Computed values

* hexagonal BaGa5 [P6/mmm, hexagonal]: MACE-MPA-0 (machine-learned potential) polycrystalline shear modulus in the Voigt-Reuss-Hill approximation 5.72 GPa, isotropic Young's modulus in the Voigt–Reuss–Hill (VRH) scheme 16.39 GPa, stiffness matrix element C11 69.09 GPa, stiffness matrix element C12 46.68 GPa, stiffness matrix element C13 20.15 GPa, stiffness matrix element C33 58.76 GPa
* BiSe3 [P4/mmm]: PBE+D3(BJ) (remark: doubtful) DOS near EF (about ±0.2 eV) 0.638 states/eV per atom, avg. Fermi velocity vF 8.931 10⁵ m/s
* orthorhombic Ti3CoPd2Ge3 [Amm2, orthorhombic], +2% uniaxial strain along [001], other dimensions held: DFT-PBE average distance from each atom to its closest neighbor 2.512 Å, min. Ti–1NN distance 2.648 Å, largest Ti–ligand distance in the first coordination shell 3.054 Å
* WReO6 [P4/mmm]: DFT (r2SCAN) (remark: doubtful: it includes the strain energy of another functional's geometry) enthalpy of formation -2.01 eV per atom
* CdZnSSe [P3m1], -3.6% uniaxial strain along [0001], other dimensions held: HSE06@PBE calculated bandgap energy 2.51 eV [measured: Cd0.5Zn0.5S0.5Se0.5 (wurtzite, P63mc): band gap 2.45 eV (film, 300 K, optical transmission)]
* In8P7As [R3], -2.4% uniaxial strain along [0001]: PET-MAD-S 1.6 (machine-learned potential) strain energy 3.903 meV atom⁻¹, σ (uniaxial, tension positive) -2.166 GPa
* tetragonal Zr2CN [P4/mmm, tetragonal], +3% uniaxial strain along [001], other dimensions held: DFT-PBE DOS near EF (about ±0.2 eV) 0.261 states/eV per atom, avg. Fermi velocity vF 7.876 10⁵ m/s, strain energy 15.79 meV atom⁻¹, σ (uniaxial, tension positive) 12.73 GPa
* LiAuO [I4/mmm]: r2SCAN+D3(BJ)-ATM bulk modulus 82 GPa
* tetragonal Fe5Rh4Ir [P4/m, tetragonal]: DFT-PBE magnetic moment per atom 2.13 Bohr magnetons per atom
* monoclinic PaOBr3 [C2/m, monoclinic], +2.4% shear strain between [100] and [010]: hybrid DFT (HSE06) calculated direct band gap 3.146 eV
* tetragonal Fe2CoNi [P4/mmm, tetragonal], at 5 GPa: DFT-PBEsol largest atomic spin magnetic moment 2.691 μB
* stishovite (SiO2) [P4_2/mnm, tetragonal], +4.5% uniaxial strain along [110]: GW (G0W0 from PBE) calculated bandgap energy 7.45 eV [measured: unstrained SiO2 (P42/mnm): optical gap 8.75 eV (single crystal, 290 K, optical absorption threshold)]